Computed values

DFT (PBE) gives ordered Cd0.5Zn0.5O [P3m1, trigonal] a formation energy of -1.17 eV/atom.
CHGNet 0.3.0 (machine-learned potential) gives Ta4MnS8 (tantalum manganese sulfide) [P63/mmc, hexagonal] (biaxially strained by -1.2% in the (0001) plane) an energy relative to the unstrained cell of 2.560 meV/atom and a mean in-plane stress, positive in tension of -1.818 GPa.
DFT (PBEsol) predicts that intermetallic IrCoAl2 [I4/mmm, tetragonal] has a volume of 12.5 Å³/atom.
r2SCAN+rVV10 gives ordered Si0.5Ge0.5 [P63/mmc, hexagonal] (remark: doubtful: it includes the strain energy of another functional's geometry) an energy relative to the I-4m2 structure of 430.9 meV/atom.
DFT (PBE) gives W3ZrO8 (tungsten zirconium oxide) [P2/m, monoclinic] a bulk modulus of 251 GPa.
HSE06 hybrid DFT predicts that a 2D form of AuCl (gold chloride) has an electron affinity of 3.10 eV.
r2SCAN meta-GGA predicts that Cs2SnGeI6 [P4/m, tetragonal] (remark: doubtful: the gap is so narrow that the bands may be inverted) has an electron effective mass of 0.08 m_e.
DFT (PBE) gives Ga3AlP3As [Cm, monoclinic] (biaxially strained by +1% in the (001) plane) an electron effective mass of 0.11 m_e.
DFT (PBE) predicts that intermetallic PtCoNiAl [P4mm, tetragonal] has a magnetic moment of 0.34 μB/atom.
r2SCAN meta-GGA predicts that intermetallic MgPb [Pmma, orthorhombic] (biaxially strained by -1.5% in the (001) plane) has a mean Fermi velocity of 12.07 10⁵ m/s, an energy relative to the unstrained cell of 3.091 meV/atom and a mean in-plane stress, positive in tension of -1.245 GPa.
r2SCAN+rVV10 predicts that WS3 (tungsten sulfide) [P6/mmm, hexagonal] has a density of states within about 0.4 eV of the Fermi level of 0.500 states/eV per atom.
DFT (PBE) predicts that InCo2Sb [P-6m2] has a volume of 17.5 Å³/atom.
MACE-MPA-0 (machine-learned potential) gives Ti2Mo3Ni [Cm] a volume of 15.3 Å³/atom.
PET-OMat-S (machine-learned potential) gives intermetallic FeCoNi2 [Pmm2, orthorhombic] (biaxially strained by -3% in the (001) plane) an energy relative to the unstrained cell of 15.96 meV/atom and a mean in-plane stress, positive in tension of -8.248 GPa.
In experiments on GaP (F-43m), the volume is 20.24 Å³/atom (diffraction). r2SCAN meta-GGA gives GaP [Pa-3] a volume of 18.9 Å³/atom.
In experiments on unstrained GeO2 (rutile, P42/mnm), the highest zone-centre phonon is 870 cm⁻¹ (single crystal, nonpolarized backscattering Raman). DFT (PBEsol) gives rutile GeO2 [P42/mnm] (+1% uniaxial strain along [001]) (remark: without LO-TO splitting) a highest zone-center phonon of 816 cm-1.